Computed values

Au2 Mg1 S4 Sn1 (I-4)
functional: PBEsol
crystal density: 6.021 g/cc
mean distance to the closest neighbouring atom: 2.451 Å
lattice constant a: 5.663 Å
lattice parameter c: 11.44 Å
mean bond length between the Au site and its 4 nearest neighbours: 2.472 Å

Al2 C3 Ta5 (R-3m)
functional: r2SCAN
volume per atom: 13.7 A^3/atom

H2 Hg1 Li1 (P4/mmm), under an applied pressure of 10 GPa
functional: PBEsol
volume per atom: 10.0 A^3/atom

Se3 Te1 Zn4 (P3m1)
functional: PBE
remark: doubtful: it includes the strain energy of another functional's geometry
ΔE<sub>f</sub>: -0.60 eV atom⁻¹

aluminum trihydride (R-3c), [0001] axis strained by +2%, remaining dimensions unchanged
functional: PBEsol
remark: doubtful
hole conductivity effective mass (directional harmonic mean): 2.271 m_e

HfSSe (P3m1), +2% biaxial strain in the (0001) plane, other dimensions held
functional: HSE06@PBE
computed smallest valence-to-conduction band gap at the same k-point: 2.594 eV

C5 Ta3 Ti2 (C2/m)
functional: revTPSS
volume per atom: 10.7 A^3/atom

Ag1 In1 O3 (R3m)
functional: CHGNet 0.3.0 (machine-learned potential)
elastic stiffness c11: 139.9 GPa
elastic stiffness c12: 160.9 GPa
elastic stiffness c13: 105.1 GPa
elastic stiffness c33: 183.4 GPa
elastic stiffness c44: 38.42 GPa

YP (Fm-3m)
functional: PBEsol
crystal density: 4.525 g/cc
mean distance to the closest neighbouring atom: 2.802 Å
lattice constant a: 5.604 Å
mean bond length between the P site and its 6 nearest neighbours: 2.802 Å
expt.: density = 4.32 g/cm³ (X-ray), a = 5.661 Å (NaCl type)

Ca1 Fe2 O6 Sr1 (P4/mmm)
functional: CHGNet 0.3.0 (machine-learned potential)
remark: without LO-TO splitting
ω<sub>max</sub>(Γ): 452 1/cm

Hf1 Si4 Ti1 V2 (Pm)
functional: PBEsol
lattice constant a: 4.943 Å
lattice constant b: 3.646 Å
lattice parameter c: 6.328 Å
crystal density: 6.415 g/cc
mean distance to the closest neighbouring atom: 2.458 Å
lattice parameter β (conventional cell): 90.62 degrees

rock salt columbium carbide, under an applied pressure of 4.5 GPa
functional: PET-MAD-S 1.6 (machine-learned potential)
volume per atom: 11.1 A^3/atom
expt.: NbC (Fm-3m) at ambient pressure: volume = 11.16 Å³/atom (diffraction)

Ba1 Ca1 Mn2 O6 (P4/mmm), +1.5% biaxial strain parallel to (001)
functional: PBE
remark: not the ground state
net spin moment: 0.60 μ_B/atom

MgZnHfSiO6 (R3)
functional: GW (G0W0 from PBE)
computed band gap E<sub>g</sub>: 5.78 eV

In1 Mg1 Ru1 Zr1 (P4mm), uniaxial [110] strain of +3%
functional: PET-MAD-S 1.6 (machine-learned potential)
E<sub>strain</sub>: 5.856 meV atom⁻¹
uniaxial tensile stress (negative in compression): 3.401 GPa

Ir1 Pt1 W2 (Pmm2), uniaxial [010] strain of +2%
functional: r2SCAN
volume per atom: 15.3 A^3/atom

Hf1 N2 Zr1 (P-6m2), +1.6% biaxial strain parallel to (0001)
functional: LDA
remark: doubtful
mean carrier speed at the Fermi energy: 4.575 10⁵ m/s

tetragonal SRO327
functional: PBE
net spin moment: 0.33 μ_B/atom

ε-TiH2 (I4/mmm)
functional: r2SCAN
lattice constant a: 3.200 Å
lattice parameter c: 4.174 Å
crystal density: 3.877 g/cc
mean distance to the closest neighbouring atom: 1.910 Å
shortest Ti–neighbor distance in the first coordination shell: 1.910 Å
longest Ti–neighbour distance in the first coordination sphere: 1.910 Å
expt.: a = 4.44 Å (ε, face-centred tetragonal, face-centred tetragonal cell, cathodically formed hydride layer), density = 3.9 g/cm³ (tetragonal)

Y6ScInN8 (C2/m), +1.2% uniaxial strain along [001]
functional: LDA
lattice constant a: 21.84 Å
lattice constant b: 3.358 Å
lattice parameter c: 5.913 Å
crystal density: 6.195 g/cc
mean distance to the closest neighbouring atom: 2.353 Å
shortest N–neighbor distance in the first coordination shell: 2.290 Å

CdZnTe2 (P-4m2), +0.8% uniaxial strain along [001]
functional: PET-MAD-S 1.6 (machine-learned potential)
E<sub>strain</sub>: 0.237 meV atom⁻¹
uniaxial tensile stress (negative in compression): 0.292 GPa

dicopper antimonide (P4/nmm), uniaxial [110] strain of -0.5%
functional: AM05
D(E) averaged from about 0.2 eV below to about 0.2 eV above E<sub>F</sub>: 0.283 states/eV per atom
E<sub>strain</sub>: 0.144 meV atom⁻¹
uniaxial tensile stress (negative in compression): -0.467 GPa

Ge4 O8 Pb1 W1 (P2/m)
functional: PET-MAD-S 1.6 (machine-learned potential)
volume per atom: 16.0 A^3/atom

VPtTe4 (P2/m), -3% biaxial strain in the (001) plane, other dimensions held
functional: PBE+D3(BJ)
net spin moment: 0.27 μ_B/atom